Computed values

| formula | symmetry | system | method | remark | maximum zone-center phonon frequency (no LO-TO splitting) [cm⁻¹] | measured |
|---|---|---|---|---|---|---|
| Pb2YNbO6 | Fm-3m | fixed Ba2YNbO6 cell | DFT-LDA | without LO-TO splitting | 829 | - |
| tungsten disulphide | P6_3/mmc | under uniaxial strain of +2% in the [11-20] direction | GFN1-xTB (tight binding) | without LO-TO splitting | 445 | unstrained WS2 (P63/mmc): highest zone-centre phonon 438.3 cm⁻¹ (powder, 300 K, infrared reflectance) |
| ordered HgS0.5Se0.5 | P3m1 | under uniaxial strain of +2% in the [0001] direction | r²SCAN | without LO-TO splitting | 237 | - |
| Sr2CaF6 | Immm | ε_biax = +1.2% in the (001) plane | GGA-PBEsol | without LO-TO splitting | 338 | - |
| ordered Ga0.5Al0.5N | P3m1 | - | GGA-PBE | without LO-TO splitting | 684 | - |
| lutetium tantalate | P2_1 | - | PW91 | without LO-TO splitting | 774 | - |
| t-zirconium dioxide | - | - | PET-OMat-S (machine-learned potential) | without LO-TO splitting | 621 | highest zone-centre phonon 648 cm⁻¹ (tetragonal, powder, Raman spectroscopy) |
| pyrite-type platinum dibismuthide | - | - | GGA-PBEsol | without LO-TO splitting | 145 | - |
| YBaCuMnO5 | P4mm | - | PET-OMat-S (machine-learned potential) | without LO-TO splitting | 541 | - |
| molybdenum diselenide | - | two-dimensional crystal, εyy = +2%, other strain components zero, y in-plane and ⊥ shortest lattice vector | GFN1-xTB (tight binding) | without LO-TO splitting | 298 | - |
| SrIn2As2 | P6_3/mmc | under uniaxial strain of -1.2% in the [11-20] direction | GGA-PBEsol | without LO-TO splitting | 206 | - |
| pyrochlore lutetium titanate | Fd-3m | - | GGA-PBEsol | without LO-TO splitting | 784 | - |